BaCaTi₂O₆ (space group P4/mmm, tetragonal), [110] axis strained uniaxially by -0.5% by r2SCAN (remark: doubtful) -> hole conductivity effective mass (directional harmonic mean) 1.224 mₑ
MoReS₂Se₂ (space group P3m1, trigonal) by PBE+D3(BJ) -> E_form -0.55 eV per atom
beta-Cu₂P₂O₇, (100) biaxial strain, ε = -1% by CHGNet 0.3.0 (machine-learned potential) (remark: not the ground state) -> average volume per atom 11.3 Å³/atom [lab value: unstrained Cu2P2O7 (C2/m): volume 10.91 Å³/atom (diffraction)]
BaZnOSe (space group Pm, monoclinic), (001) biaxial strain, ε = +3% by PBE -> unit cell dimension a 7.440 Å, unit-cell edge length b 3.958 Å, c 12.94 Å, density 5.190 g/cm3, average nearest-neighbor distance 2.269 Å, distance from zinc to the closest atom in its first coordination shell 1.877 Å
Li₄AuInPb₂ (space group R-3m, rhombohedral) by PET-OMat-S (machine-learned potential) -> average volume per atom 19.4 Å³/atom
M'-type LuTaO₄, (001) biaxial strain, ε = +2% by PBE -> CBM effective mass 2.11 mₑ
SmNi₄C₄ (space group P4₂/n, tetragonal) by PBE -> average volume per atom 10.4 Å³/atom
zinc-blende CdS (space group F-43m, cubic) by PBE -> bulk modulus K 54 GPa [lab value: CdS (hexagonal, P63mc): bulk modulus 59 GPa (polycrystal, 293 K)]